First-principles data

Compound & Space group & Case & Method & Remark & Result & experiment \\
\hline
Ge₄Si₄Ti₃V & #44 & fixed VMo₃Ge₄Si₄ cell & DFT-PBE & - & mean distance to the closest neighbouring atom 2.625 Å; mean distance between the titanium site and the 10 closest atoms 2.681 Å & - \\
corundum-type Mg4Ta2O9 & P-3c1 & +1.2% biaxial strain in the (11-20) plane & DFT-r2SCAN & - & a-axis lattice constant 5.187 Å; c-axis lattice parameter 14.19 Å; crystallographic density D_x 6.119 g/cm^3; mean distance to the closest neighbouring atom 1.968 Å; shortest Ta nearest-neighbour distance 1.904 Å; longest Ta bond length in the first coordination shell 2.135 Å & unstrained Mg4Ta2O9 (P-3c1): a = 5.165, c = 14.046 Å (diffraction) \\
Rh & Fm-3m & at 2.5 GPa & CHGNet 0.3.0 (machine-learned potential) & - & volume 14.1 Å³/atom & Rh (Fm-3m) at ambient pressure: volume 13.75 Å³/atom (diffraction) \\
simple cubic elemental tin & - & starting from the R3̄m structure & GFN1-xTB (tight binding) & - & relative total energy (Pm3̄m phase taken as zero) -16.32 meV/atom & - \\
M-type LuTaO4 & C2/c & - & DFT-PBEsol & without LO-TO splitting & ω_max(Γ) 810 cm^-1 & - \\
AlAs₄Ga₃ & #156 & - & MACE-MPA-0 (machine-learned potential) & - & lowest ω_opt(Γ) (< 0 if imaginary) 49.14 cm^-1 & - \\
Al₂NbNi₉ & #123 & uniaxially strained by +1.5% along [100], zero transverse strain & DFT-PBEsol & doubtful & mean density of states in a window of roughly ±0.4 eV centred on E_F 0.511 states/eV per atom & - \\
cubic perovskite SrCoO3 & Pm-3m & -1% biaxial strain in the (001) plane & DFT-PBEsol & - & volume 10.7 Å³/atom & unstrained SrCoO3 (Pm-3m): volume 11.23 Å³/atom (diffraction) \\
BiSbSe2I2 & P21/m & - & DFT-PBE & - & calculated smallest direct gap 1.365 eV & - \\
Ta3CN2 & Imm2 & - & DFT-PBEsol & - & longest C bond length in the first coordination shell 2.171 Å & - \\
CuPt-ordered AlInP₂ & - & - & GW (G0W0@PBE) & - & calculated smallest direct gap 2.375 eV & Al0.5In0.5P (alloy, F-43m): smallest direct gap 2.69 eV (film, 5 K) \\
trimagnesium diantimonide & #224 & - & DFT-PBE & doubtful: it includes the strain energy of another functional's geometry & heat of formation -0.17 eV per atom & Mg3Sb2 (P-3m1): formation enthalpy -300.1 kJ/mol \\
CuSiSb2 & P4/mmm & - & DFT-r2SCAN & doubtful & mean density of states in a window of roughly ±0.2 eV centred on E_F 0.461 states/eV per atom; mean Fermi velocity ⟨v_F⟩ 10.46 10⁵ m/s & - \\
Hf₂O₈SiTi & #119 & - & HSEsol & - & calculated E_g 5.49 eV & - \\
WO3 & P-421m & +2.4% biaxial strain in the (001) plane & DFT-PBE & - & m_e* 0.48 mₑ & unstrained WO3 (P21/c): electron mass 0.9 m_e (298 K, approximate value) \\
Sr2MnFeO6 & P4/mmm & +0.8% biaxial strain in the (100) plane & DFT-PBEsol & - & calculated E_g 0.00 eV & - \\